Within r2SCAN, InGa3PSb3 (No. 156) is found to have a volume of 28 Å³ per atom. Within r2SCAN+D3(BJ), HfZrSnS6 (No. 8) (ε_biax = -1% in the (001) plane) is found to have a longest distance from Zr to its first shell of neighbours of 2.638 Å and a strain normal to the (001) plane of 0.552 %. Within rVV10, ZrPt2SSe5 (No. 156) is found to have a volume of 23 Å³ per atom. CaMg3O4 (Cmmm) was studied in DD-r2SCANH, where its theoretical band gap equals 7.6 eV. Within PBEsol, Ba2RuRhSn2 (No. 115) (in the Ba2RuRhGe2 lattice) (remark: without LO-TO splitting) is found to have a highest zone-center phonon frequency of 239 cm⁻¹. Within r2SCAN, magnesium indium selenide (MgIn2Se4) (No. 121) (remark: without LO-TO splitting) is found to have a highest zone-center phonon frequency of 284 cm⁻¹. Within HSE06, 4H-zinc sulphide is found to have a theoretical smallest direct gap of 3.288 eV. Experimentally, it has a band gap of 3.85 eV (4H). Within PBEsol, BaGeTeO6 (No. 188) (remark: doubtful) is found to have a hole mass (harmonic mean over directions) of 1.693 m_e. Within PBEsol, Li6OTe2 (No. 164) is found to have an elastic constant C13 of 20.68 GPa, an elastic constant C33 of 52.68 GPa, an elastic constant C44 of 25.97 GPa, a Poisson's ratio (Hill average) of 0.244, a longitudinal speed of sound in a polycrystal of 4.284 km/s and a transverse speed of sound in a polycrystal of 2.494 km/s. MgCdSe2 (No. 160) (-1.2% strain applied along the [0001] axis) was studied in r2SCAN, where its energy relative to the unstrained cell equals 0.815 meV/atom and its uniaxial stress, positive in tension equals -0.734 GPa. Within r2SCAN, ZrNiCuAl (No. 187) is found to have a resistivity at 300 K of 50 μΩ cm. Sc2NiAs (No. 38) was studied in PBEsol+DMFT, where its largest lasting moment of a d shell in the paramagnet equals 0.054 μB, its largest instantaneous moment of a d shell equals 1.018 μB and its mass enhancement of the quasiparticles equals 1.069. Within PET-OMAD-S (machine-learned potential), Heusler Rh2CuSn is found to have a volume of 14 Å³ per atom. Experiment gives it a volume of 14.51 Å³/atom (diffraction). RbCaSbI6 (P312) (-0.75% biaxial strain in the (0001) plane) was studied in HSE06, where its theoretical band gap equals 3.3 eV. Within HSE06, VPt (No. 221) (in the VRu lattice) is found to have a theoretical band gap of 0.0 eV. Zr2ZnAl (No. 65) was studied in PET-OMAD-S (machine-learned potential), where its volume equals 18 Å³ per atom. KB2SbO6 (R-3) was studied in r2SCAN, where its lowest optical phonon at the zone centre (negative if imaginary) equals 120.7 cm⁻¹, its mean electronic relative permittivity equals 2.759, its long-wavelength refractive index (mean over directions) equals 1.661 and its birefringence (extraordinary less ordinary index) equals -0.184. Within PBEsol, Ca3MgRh4N4 (No. 121) is found to have a density of states within about 0.4 eV of the Fermi level of 0.423 states/eV per atom, a shear modulus (Hill average) of 53.67 GPa, a Young's modulus (Hill average) of 139.6 GPa, an energy of mixing from CaRhN and MgRhN in the P42/mmc structure of 0.958 meV/atom, a Poisson's ratio (Hill average) of 0.301 and a longitudinal speed of sound in a polycrystal of 5.757 km/s. Within evGW@r2SCAN, LiNbO2 (P63/mmc) (-3% uniaxial strain along [11-20], other dimensions held) is found to have a theoretical smallest direct gap of 2.625 eV. Within SevenNet-l3i5 (machine-learned potential), MgRuO4Cl (No. 12) is found to have a shear modulus (Hill average) of 7.26 GPa, a Young's modulus (Hill average) of 18.95 GPa, a highest zone-centre vibration of the computed cell of 864.7 cm⁻¹, a Poisson's ratio (Hill average) of 0.305, a longitudinal speed of sound in a polycrystal of 3.038 km/s and a transverse speed of sound in a polycrystal of 1.608 km/s. Within r2SCAN, Zr2AlSb3 (No. 115) is found to have a resistivity at 300 K of 31 μΩ cm. Within LDA, L12 trinickel silicide is found to have a density of states within about 0.2 eV of the Fermi level of 0.522 states/eV per atom and a mean Fermi velocity of 1.542 10⁵ m/s. Within r2SCAN+D3(BJ), BiSbSe2Te (No. 11) (at a pressure of 3 GPa) (remark: without LO-TO splitting) is found to have a highest zone-center phonon frequency of 194 cm⁻¹. In experiments on BiSbSe2Te (alloy, R-3m) at ambient pressure, the highest zone-centre phonon is 186.6 cm⁻¹ (5 K, Raman). Within PBEsol, Be2SSe (No. 122) (+0.8% strain applied along the [100] axis) is found to have a lowest optical phonon at the zone centre (negative if imaginary) of 156.4 cm⁻¹, a mean lattice thermal conductivity at 300 K of 55.80 W/(m K), a lattice thermal conductivity across the c axis at 300 K of 54.53 W/(m K), a lattice thermal conductivity along the c axis at 300 K of 58.34 W/(m K) and a mean lattice thermal conductivity at 300 K with a single isotope of each element of 71.42 W/(m K).